DFT results

Within GGA-PBEsol, CuAg3Zn4 (#123) is found to have a D(E) averaged from about 0.2 eV below to about 0.2 eV above EF of 0.230 states/eV per atom.
Within DFT-LDA, HgMg3Te3Se (Pm) is found to have a compression modulus of 42 GPa.
CuMg2GaS4 (I-4) was studied in PBEsol+U, where its electron effective mass equals 0.23 m_e.
NiCu (#221) was studied in DFT-LDA, where its D(E) averaged from about 0.2 eV below to about 0.2 eV above EF equals 1.614 states/eV per atom, its average vF equals 1.896 10⁵ m/s, its degree of spin polarisation around EF equals -35.82 % and its maximum local spin moment equals 0.164 μ_B.
alpha-Sr2VO4 (#139) (+2% equibiaxial strain in (001)) was studied in GGA-PBEsol, where its net magnetization equals 0.12 Bohr magnetons per atom.
wolframite InTaO4 (#13) (+1% equibiaxial strain in (001)) was studied in HSE12s (remark: without LO-TO splitting), where its highest optical phonon frequency at Γ equals 840 cm^-1. As measured, unstrained InTaO4 (P2/c) has a highest zone-centre phonon of 829 cm⁻¹ (powder, Raman scattering).
Mo4N3 (#166) was studied in r²SCAN, where its crystallographic density Dx equals 9.290 g cm⁻³, its mean nearest-neighbour (NN) spacing equals 2.157 angstrom, its cell length a equals 2.809 angstrom, its c-axis lattice parameter equals 33.42 angstrom and its average distance from the Mo site to its first coordination shell equals 2.172 angstrom.
Within r²SCAN, Ba3PdAs4 (#71) is found to have a calculated bandgap energy of 0.00 eV.
Within r²SCAN, TiZn2Ga (#123) (cell parameters taken from VZn2Ga) is found to have a D(E) averaged from about 0.2 eV below to about 0.2 eV above EF of 0.326 states/eV per atom, an average vF of 5.761 10⁵ m/s, a Drude ħω_p (rms average over x, y and z) of 4.918 eV, a Drude ħω_p (ab-plane component) of 5.120 eV, a c-axis Drude plasma frequency of 4.485 eV and a product of resistivity and electron mean free path, averaged over directions of 14.00 10⁻¹⁶ Ω m².
TiCuAl2 (#123) was studied in PET-OMat-S (machine-learned potential), where its formation energy equals -0.39 eV per atom.
Within GGA-PBEsol, Cu2Pt3 (#164) is found to have a D(E) averaged from about 0.2 eV below to about 0.2 eV above EF of 1.435 states/eV per atom, a C11 of 251.6 GPa, a C12 of 226.7 GPa, a C13 of 141.0 GPa, a C33 of 345.8 GPa and a C44 of 37.58 GPa.
Ti2PdAu (#225) was studied in PBEsol+SOC, where its D(E) averaged from about 0.2 eV below to about 0.2 eV above EF equals 1.663 states/eV per atom.